[SOGGA] tetragonal HfO₂ (No. 137), W replacing Hf (WHf), 25% W-doped: net μ_spin per cell = 2 μ_B, maximum local spin moment = 1.533 μ_B
[LDA+U] monoclinic V₂MgO₆ (No. 12): theoretical maximum bandgap in the neighbourhood of the Fermi energy = 2.698 eV, theoretical energy separation between the highest filled and lowest empty states = 2.698 eV
[PET-OMat-S (machine-learned potential)] trigonal Al₂Cu₃Pd₄ (101̄0) surface (No. 164), d_slab = 10.9 Å: surface energy γ = 1.6 J m-2
[DFT (PBEsol)] rhombohedral Ga₂In₃As₂Sb₃ (No. 160), Ge replacing As (GeAs) (next to 4 In), substitution level 1/8: substitution energy E_sub = 0.8 eV
[DFT (PBEsol)] cubic ZnAu (0 0 1) surface (No. 198), d_slab = 5.0 Å (remark: doubtful): DOS within ~0.2 eV of EF = 0.431 states/eV per atom
[DFT (PBEsol)] BaSr3Hf2Se8 (Pm): formation energy = -1.6 eV atom⁻¹
[HSEsol] hexagonal PtSrAs (112̄0) surface (No. 187), d_slab = 4.3 Å (remark: doubtful): DOS within ~0.2 eV of EF = 0.515 states/eV per atom
[r2SCAN meta-GGA] orthorhombic WY₃O₇ (No. 20), Se replacing O (SeO) (site 2 of 5), substitution level 1/28: substitution energy E_sub = 5.5 eV
[DFT-LDA] tetragonal Al₃CuCo₂ (1 0 1) surface (No. 123), d_slab = 13.4 Å: theoretical band gap = 0.0 eV
[DFT (PBEsol)] GaInTe₂, Zn replacing In (ZnIn) in a sheet, substitution level 1/9: substitution energy E_sub = 0.7 eV
[DFT-LDA] monoclinic ZrHf₃S₄Te₄ (No. 6): DOS within ~0.4 eV of EF = 0.208 states/eV per atom
[r2SCAN meta-GGA] NiPd₂Pt₂Fe₄, film with its surfaces parallel to the (100) planes, ~11 Å thick, indexed on the ordered crystal's axes, outermost Pd replaced by Ag: maximum local spin moment = 3.185 μ_B
[r2SCAN meta-GGA] W₂S₃Te, atomically thin sheet (remark: doubtful): VBM depth below vacuum = 6.0 eV
[PET-OMat-S (machine-learned potential)] zinc-blende CdSe (F-43m): cell volume per atom = 30 Å³ per atom [experiment: CdSe (P63mc): volume = 28.05 Å³/atom (diffraction)]
[MGGAC] PtLaI, Te replacing I (TeI) in a sheet, substitution level 1/8 (remark: doubtful): electron affinity = 4.9 eV
[MACE-MPA-0 (machine-learned potential)] rhombohedral In₆Ag₇ (No. 166): formation energy = 0.0 eV atom⁻¹